Simulation summary

1. GeSb2Se4 (R3m): DFT-LDA lowest Γ-point phonon frequency excluding acoustic modes (imaginary reported as negative) 49.46 cm^-1
2. AlGaInAs3, film, in (010) orientation,, about 10 Å thick ({100} on the underlying tetragonal axes): HSE06@PBE conduction band minimum below the vacuum level 3.9 eV
3. wurtzite CdS (P63mc), (10-10) surface, 3.6 Å film: HSE06@PBE calculated Eg^dir 2.919 eV; vs experiment: bulk CdS (P63mc): band gap = 2.41 eV
4. α-sodium ferrite: DFT (PBE) (remark: not the ground state) a 3.056 Å, length of lattice vector c 16.28 Å; vs experiment: a = 3.027, c = 16.12 Å (α)
5. hcp gadolinium (0001) surface (P6_3/mmc), 8.7 Å film: r2SCAN meta-GGA maximum spin magnetic moment on a single atom 7.213 μ_B
6. MoVGe4 (P2_1/m): DFT (PBEsol) volume per atom 15 Å^3/atom
7. WNbS3Se (P3m1), As_S center (site 3 of 3), 8.33% As: optB88-vdW (remark: doubtful) density of electronic states g(E) within roughly 0.4 eV on either side of the Fermi level 0.499 states/eV per atom
8. cubic scandium nitride (001) surface, 6.7 Å film: PET-OMat-S (machine-learned potential) specific surface energy 1.2 J m-2
9. AuCu3-type Pb3La: rev-vdW-DF2 bulk modulus B 47 GPa
10. V2ZrC3 (Immm): DFT (PBEsol) heat of formation -0.5 eV atom⁻¹
11. ZnMgO2, film, in (001) orientation,, about 11 Å thick: WC calculated band gap Eg 1.4 eV
12. TiSiC2 (11-20) surface (P3m1), 9.7 Å film: HSEsol calculated band gap Eg 1.7 eV
13. PbSiC2 (P3m1), Ga_Pb center (site 2 of 4), 8.33% Ga: DFT (PBE) a 3.390 Å, length of lattice vector c 22.66 Å, ⟨d⟩ from the doped site to its 4 NNs 2.035 Å, volumetric strain based on volume per atom -1.990 %
14. InAgNi (P3m1): r2SCAN meta-GGA heat of formation 0.0 eV atom⁻¹
15. Al7PAs6 (Cm): DFT (PBE) a 6.982 Å, cell parameter along the b axis 28.23 Å, length of lattice vector c 4.030 Å
16. titanium dioxide(B), (001) face, 18.8 Å film: MACE-MPA-0+D3(BJ) (machine-learned potential) specific surface energy 0.7 J m-2; vs experiment: TiO2 (rutile, P42/mnm): mean surface energy = 2.2 J/m² (calorimetry)
17. VHf2C3 (C2/m): DFT (PBE) min. internuclear distance 2.130 Å
18. Zr2GeSiO8 (I-4), Bi substituting for Zr (site 1 of 2), 1 in 4: DFT (PBE) (remark: doubtful) total spin magnetic moment of the cell 0.417 μ_B, maximum spin magnetic moment on a single atom 0.076 μ_B
19. α-PbO2-type germanium dioxide (001) surface (Pbcn), 7.2 Å film: DFT (PBEsol) mean distance to the closest neighbouring atom 1.790 Å, distance between the top and bottom atomic planes of the slab 6.730 Å, min. internuclear distance 1.753 Å
20. Ag2Na3Cl5 (Immm): PBE+D3(BJ) (remark: doubtful) hole eff. mass (directional harmonic avg.) 1.206 m0
21. galena (lead sulfide) (Fm-3m), (001) face, 14.8 Å film: HSE06 hybrid DFT calculated band gap Eg 1.2 eV; vs experiment: bulk PbS (Fm-3m): band gap = 0.41 eV (powder, diffuse reflectance)
22. TiHfSr2O6 (I4/m): DFT (PBE) volume per atom 13 Å^3/atom
23. η2-AlCu (C2/m), neutral Al vacancy (next to 6 Al and 6 Cu), 30-atom cell, Cu-rich: r2SCAN meta-GGA E_form 0.7 eV
24. Mo2CoS4 (C2/m), (100) surface, 11.3 Å film: DFT (PBE) E_vac − EF 3.8 eV
25. ZrPtSi2 (Pmc21), (010) surface, 6.9 Å film: r2SCAN meta-GGA density of electronic states g(E) within roughly 0.2 eV on either side of the Fermi level 0.654 states/eV per atom
26. hafnium titanate (HfTiO4) (C2/m), (001) face, 14.4 Å film: r2SCAN meta-GGA IP 6.5 eV
27. SnGe (Fmmm), Zn_Ge center, under +3% of biaxial strain in the (001) plane, 4.17% Zn: DFT (PBE) density of electronic states g(E) within roughly 0.4 eV on either side of the Fermi level 0.503 states/eV per atom
28. AlSc4N5 (C2/m), V_Sc^× center (site 1 of 2), 30-atom cell: r2SCAN meta-GGA average nearest-neighbor outward relaxation at the defect site 0.133 Å, maximum host-atom displacement 0.218 Å
29. L11 PdPt (R-3m), V_Pd^× center, 32-atom cell, Pd-rich: DFT (PBE) (remark: doubtful: it includes the strain energy of another functional's geometry) E_form 0.7 eV
30. ZnO (F-43m), (110) surface, 8.2 Å film: DFT (PBE) conduction band minimum below the vacuum level 4.7 eV; vs experiment: ZnO (hexagonal, P63mc): electron affinity = 4.57 eV
31. Ni3S2 (R32): DFT (PBE) volume per atom 13 Å^3/atom; vs experiment: volume = 13.60 Å³/atom (diffraction)
32. PbGeCl4 (Pmn2_1): RPBE volume per atom 37 Å^3/atom